Calculated properties

[r2SCAN] ordered Ba₀.₅Sr₀.₅Te (R3m, No. 160): mean electron effective mass = 0.52 electron masses
[HSE06] ordered YP₀.₈Sb₀.₂ (R3̄m, No. 166) (remark: doubtful: it includes the strain energy of another functional's geometry): formation energy = -1.7 eV per atom
[optPBE-vdW] Ta4Nb2C3 (P31m), neutral Ta-on-Nb antisite, 27-atom cell: density of states within about 0.4 eV of the Fermi level = 0.320 states/eV per atom
[PBEsol] AlNi₂Tm₂ (Immm, No. 71), (100) slab, film 4.1 angstroms in thickness: density of states within about 0.2 eV of the Fermi level = 3.637 states/eV per atom, spin polarisation near the Fermi level = -86.44 %, largest spin moment on one atom = 1.314 μB
[r2SCAN] AlAs₆Ga₅ (P31m, No. 157), neutral Ga_As (site 2 of 3), 36-atom cell, μi = μi(pure element): formation energy = 2.6 eV
[optPBE-vdW] Br₆Ca₂Mn (C2/m, No. 12), sheet, 1L nanosheet: ionization potential = 6.4 eV
[r2SCAN] Co₂IrRh (I4̄m2, No. 119), neutral V_Co (site 2 of 2), 36-atom cell, μi = μi(pure element): formation energy = 1.6 eV
[HSE06] CsReF6 (R-3), (11-20) surface, 8.0 Å film: net magnetic moment = 0.2 μB per atom
[PBEsol+D3(BJ)] CsSe₂TeTl (C2/m, No. 12), (010) slab, film 5.4 angstroms in thickness (remark: doubtful: it includes the strain energy of another functional's geometry): surface energy = 0.4 J/m²
[WC] β-Lu₂O₇Si₂, Nb_Si, 1/6 substitution: calculated widest gap near the Fermi level = 3.927 eV, calculated gap between filled and empty levels = 0.272 eV [measured: undoped Lu2O7Si2 (C2/m): optical gap 7.15 eV (10 K, exciton peak in synchrotron VUV luminescence excitation)]
[HSE06] BaLa₂O₆Sn (P2₁/c, No. 14), (001) slab, film 4.4 angstroms in thickness: electron affinity = 1.2 eV
[r2SCAN] Hf2TiMoN2 (Amm2): lattice constant a = 3.159 Å, lattice constant b = 7.484 Å, lattice constant c = 6.962 Å, density = 10.67 g/cm³, mean distance to the nearest neighbour = 2.096 Å, shortest distance between two atoms = 2.034 Å
[r2SCAN] Cr4AgZnS8 (I-4m2), neutral Ag-on-Cr antisite, 28-atom cell, from the pure elements (remark: doubtful: it includes the strain energy of another functional's geometry): formation energy = 3.8 eV
[PBEsol] Ta4VRe6Si (Amm2): formation energy = -0.3 eV per atom
[MACE-MPA-0 (machine-learned potential)] FeHf₂In (P4/mmm, No. 123), (110) slab, film 8.6 angstroms in thickness: surface energy = 1.4 J/m²
[LDA] Mn₄MoTi (F4̄3m, No. 216), neutral Ti_Mo, 24 atoms/cell: density of states within about 0.4 eV of the Fermi level = 1.464 states/eV per atom